Simulation summary

ScIn2AuO6 (P-1) | r2SCAN | lattice parameter a 3.306 Å | cell length b 5.368 Å | lattice parameter c 6.960 Å | volumetric mass density 7.783 g/cm^3 | mean nearest-neighbour (NN) spacing 2.061 Å
TiMoGe2Si2 (Amm2) | r2SCAN | lattice parameter a 4.618 Å | cell length b 4.646 Å | lattice parameter c 8.131 Å | volumetric mass density 6.572 g/cm^3 | mean nearest-neighbour (NN) spacing 2.663 Å | min. Si–1NN distance 2.655 Å
MgWS4 (P2/c), (100) in-plane biaxial strain of -1.5% | r2SCAN | lattice parameter a 5.806 Å | cell length b 7.063 Å | lattice parameter c 5.919 Å | volumetric mass density 4.603 g/cm^3 | mean nearest-neighbour (NN) spacing 2.317 Å | min. W–1NN distance 2.226 Å
Cs2TlCl3 (Immm), (001) in-plane biaxial strain of +1.5% | HSE06 | lattice parameter a 4.908 Å | cell length b 6.992 Å | lattice parameter c 14.37 Å | volumetric mass density 3.882 g/cm^3 | mean nearest-neighbour (NN) spacing 3.371 Å | min. Cs–1NN distance 3.439 Å
BaPo (Fm-3m) | r2SCAN | lattice parameter a 7.206 Å | volumetric mass density 6.148 g/cm^3 | mean nearest-neighbour (NN) spacing 3.603 Å | average distance d_avg from Po to the 6 nearest atoms 3.603 Å [experiment: a = 7.119 Å (NaCl type, 298 K), density 6.3 g/cm³ (halite type)]
Ba2LuPO6 (Fm-3m) | HSE06 | lattice parameter a 7.945 Å | volumetric mass density 7.636 g/cm^3 | mean nearest-neighbour (NN) spacing 2.009 Å
3R-MoSe2 (R3m), -2% [11-20] uniaxial strain | HSE06+D3 | lattice parameter a 3.260 Å | lattice parameter c 19.71 Å | volumetric mass density 7.061 g/cm^3 | mean nearest-neighbour (NN) spacing 2.495 Å | min. Se–1NN distance 2.495 Å | d_max from Se to its first coordination shell 2.512 Å [experiment: unstrained MoSe2 (3R, R3m): a = 3.292, c = 19.392 Å; unstrained MoSe2 (P63/mmc): density 6.9 g/cm³]
HfZrO4 (Pc), (001) in-plane biaxial strain of +1% | r2SCAN | lattice parameter a 5.130 Å | cell length b 5.102 Å | lattice parameter c 5.231 Å | volumetric mass density 8.095 g/cm^3 | mean nearest-neighbour (NN) spacing 2.074 Å | min. Zr–1NN distance 2.044 Å
GaAlB2As4 (Amm2) | r2SCAN | lattice parameter a 3.659 Å | cell length b 7.313 Å | lattice parameter c 10.79 Å | volumetric mass density 4.810 g/cm^3 | mean nearest-neighbour (NN) spacing 2.218 Å
SbOCl (P4/nmm) | HSE06+D3 | lattice parameter a 3.735 Å | lattice parameter c 7.723 Å | volumetric mass density 5.338 g/cm^3 | mean nearest-neighbour (NN) spacing 2.475 Å [experiment: SbOCl (P21/c): density 4.36 g/cm³ (single crystal, X-ray density from cell, X-ray diffraction)]
BeZn4S5 (I-4m2) | r2SCAN | lattice parameter a 3.726 Å | lattice parameter c 26.63 Å | volumetric mass density 3.870 g/cm^3 | mean nearest-neighbour (NN) spacing 2.276 Å
SrRhGe3 (I4mm), pressurized to 7.5 GPa | r2SCAN | lattice parameter a 4.343 Å | lattice parameter c 9.931 Å | volumetric mass density 7.239 g/cm^3 | mean nearest-neighbour (NN) spacing 2.560 Å | min. Ge–1NN distance 2.377 Å | d_max from Ge to its first coordination shell 2.653 Å
ScFeCo2C (P4/mmm) | PBEsol | lattice parameter a 3.759 Å | lattice parameter c 3.778 Å | volumetric mass density 7.176 g/cm^3 | mean nearest-neighbour (NN) spacing 2.037 Å | average distance d_avg from Fe to the 2 nearest atoms 1.889 Å
Ti3N2O3 (Cmcm) | r2SCAN | lattice parameter a 3.814 Å | cell length b 9.748 Å | lattice parameter c 9.832 Å | volumetric mass density 3.990 g/cm^3 | mean nearest-neighbour (NN) spacing 1.956 Å
Cs2SrOsO6 (Fm-3m) | r2SCAN | lattice parameter a 8.771 Å | volumetric mass density 6.297 g/cm^3 | mean nearest-neighbour (NN) spacing 2.176 Å
Ti3Mo2Si2C7 (R3m), (0001) in-plane biaxial strain of -0.75% | r2SCAN | lattice parameter a 3.194 Å | lattice parameter c 57.62 Å | volumetric mass density 4.657 g/cm^3 | mean nearest-neighbour (NN) spacing 1.960 Å | min. Ti–1NN distance 1.998 Å | d_max from Ti to its first coordination shell 2.104 Å
LiBaSb (P63/mmc) | PBEsol | lattice parameter a 4.876 Å | lattice parameter c 8.948 Å | volumetric mass density 4.796 g/cm^3 | mean nearest-neighbour (NN) spacing 3.075 Å [experiment: a = 4.898, c = 9.014 Å (293 K, diffraction)]
CeScSi (I4/mmm), (001) in-plane biaxial strain of -3% | PBEsol | lattice parameter a 4.049 Å | lattice parameter c 15.86 Å | volumetric mass density 5.443 g/cm^3 | mean nearest-neighbour (NN) spacing 2.876 Å | min. Si–1NN distance 2.806 Å | d_max from Si to its first coordination shell 3.095 Å [experiment: unstrained CeScSi (I4/mmm): a = 4.295, c = 15.78 Å (diffraction)]
Sb2SnSe5 (P1) | rVV10 | lattice parameter a 6.419 Å | cell length b 6.901 Å | lattice parameter c 7.107 Å | volumetric mass density 4.724 g/cm^3 | mean nearest-neighbour (NN) spacing 2.622 Å
L12 FePd3 | r2SCAN | lattice parameter a 3.860 Å | volumetric mass density 10.83 g/cm^3 | mean nearest-neighbour (NN) spacing 2.730 Å | min. Pd–1NN distance 2.730 Å | d_max from Pd to its first coordination shell 2.730 Å [experiment: a = 3.852 Å (AuCu3 type, 296 K, partially ordered, 12% Pd on Fe sites, neutron powder diffraction)]
Cs3RbS2 (P-4m2), pressurized to 1 GPa | r2SCAN | lattice parameter a 5.603 Å | lattice parameter c 7.920 Å | volumetric mass density 3.662 g/cm^3 | mean nearest-neighbour (NN) spacing 3.421 Å | min. Cs–1NN distance 3.401 Å | d_max from Cs to its first coordination shell 3.460 Å
In2GaAs2Sb (P1) | r2SCAN | lattice parameter a 4.305 Å | cell length b 6.124 Å | lattice parameter c 7.485 Å | volumetric mass density 5.536 g/cm^3 | mean nearest-neighbour (NN) spacing 2.566 Å | average distance d_avg from As to the 4 nearest atoms 2.597 Å
D019 Mg3Y | r2SCAN | lattice parameter a 6.699 Å | lattice parameter c 5.157 Å | volumetric mass density 2.681 g/cm^3 | mean nearest-neighbour (NN) spacing 3.205 Å
wurtzite InP (P63mc), +0.5% uniaxial strain along [1-100] | r2SCAN | lattice parameter a 4.182 Å | lattice parameter c 6.837 Å | volumetric mass density 4.692 g/cm^3 | mean nearest-neighbour (NN) spacing 2.556 Å | min. P–1NN distance 2.556 Å | d_max from P to its first coordination shell 2.564 Å [experiment: InP (P63mc): a = 4.142, c = 6.801 Å (nanostructure, X-ray diffraction); unstrained InP (F-43m): density 4.78 g/cm³ (single crystal, 298 K)]
InAsS4 (I-4) | r2SCAN | lattice parameter a 5.839 Å | lattice parameter c 9.299 Å | volumetric mass density 3.332 g/cm^3 | mean nearest-neighbour (NN) spacing 2.230 Å
GaAl2NP2 (Imm2) | r2SCAN | lattice parameter a 3.640 Å | cell length b 10.93 Å | lattice parameter c 5.055 Å | volumetric mass density 3.297 g/cm^3 | mean nearest-neighbour (NN) spacing 2.070 Å | min. Al–1NN distance 1.883 Å
CsTe (Pbam) | r2SCAN | lattice parameter a 6.210 Å | cell length b 11.73 Å | lattice parameter c 5.058 Å | volumetric mass density 4.696 g/cm^3 | mean nearest-neighbour (NN) spacing 3.326 Å [experiment: a = 6.128 Å (powder, Rietveld refinement, on the paper's own axes)]
SrCaCuAl (Cm) | r2SCAN | lattice parameter a 7.553 Å | cell length b 4.363 Å | lattice parameter c 8.088 Å | volumetric mass density 2.861 g/cm^3 | mean nearest-neighbour (NN) spacing 2.865 Å | average distance d_avg from Cu to the 3 nearest atoms 2.518 Å
Sb6S3Se2Te4 (Cm), at 3 GPa | rVV10 | lattice parameter a 21.45 Å | cell length b 4.122 Å | lattice parameter c 9.901 Å | volumetric mass density 5.874 g/cm^3 | mean nearest-neighbour (NN) spacing 2.837 Å | min. Te–1NN distance 2.966 Å
zabuyelite (Li2CO3) (C2/c) | r2SCAN | lattice parameter a 8.311 Å | cell length b 4.971 Å | lattice parameter c 6.129 Å | volumetric mass density 2.123 g/cm^3 | mean nearest-neighbour (NN) spacing 1.485 Å | β (conventional cell) 114.1 deg [experiment: a = 8.361, b = 4.977, c = 6.196 Å (298 K, neutron powder diffraction, on the paper's own axes), density 2.11 g/cm³ (273 K)]
Ba2HfOS3 (Immm) | HSE06 | lattice parameter a 4.130 Å | cell length b 5.039 Å | lattice parameter c 16.25 Å | volumetric mass density 5.551 g/cm^3 | mean nearest-neighbour (NN) spacing 2.592 Å
InGaAsSb (Pmm2), -4.5% [100] uniaxial strain | r2SCAN | lattice parameter a 4.116 Å | cell length b 4.347 Å | lattice parameter c 12.53 Å | volumetric mass density 5.645 g/cm^3 | mean nearest-neighbour (NN) spacing 2.596 Å | min. Ga–1NN distance 2.482 Å